crystal; symmetry; case; theory; computed E_g^dir [eV]; experiment
TiIrCdAl; F-43m, #216; -; GW (G0W0@r2SCAN); 1.188; -
SrGa2S2Se2; Cccm, #66; -; HSE06 hybrid DFT; 3.310; -
Cu2GaAlTe4; I-4; -; WC; 0.778; Cu2GaAlTe4 (alloy, I-42d): band gap 1.42 eV (nanostructure)
TiPdGe; F-43m; +0.75% biaxial strain in the (110) plane; TASK; 1.577; -
KIrS2; P-3m1, #164; -; GW (G0W0@HSE06); 2.697; -
AlB2N2P; I-4m2, #119; under uniaxial strain of -3% in the [110] direction; HSE06 hybrid DFT; 2.216; -
CaSc2ZrO6; R-3, #148; -; HSE06 hybrid DFT; 6.098; -
strontium magnesium fluoride; I41/a, #88; -; HSE06 hybrid DFT; 8.996; -
Cs3RbAu2Bi2; Pm; -; r2SCAN meta-GGA; 1.059; -
Zr3SiO8; I-42m, #121; -; HSE06 hybrid DFT; 5.860; -
YBiO2I2; P4mm, #99; (001) in-plane biaxial strain of +3%; r2SCAN+D3(BJ); 2.368; -
Ga3BP4; R3m; at 10 GPa; HSE06 hybrid DFT; 1.757; -